## Tl2SiSe3 (P-1), -1.6% biaxial strain in the (001) plane
PBEsol results
volume per atom: 27.3 Å³/atom

## monoclinic BiSbSe2Te (P2_1/m, no. 11), at 3 GPa
rVV10 results
volume per atom: 29.1 Å³/atom

## rhombohedral SiP (R-3m, no. 166)
PBEsol+D3(BJ) results
volume per atom: 18.7 Å³/atom
experiment: SiP (Cmc21): volume 20.64 Å³/atom (293 K, diffraction)

## tetragonal GaZnBa (P4/nmm, no. 129)
PBEsol results
volume per atom: 26.0 Å³/atom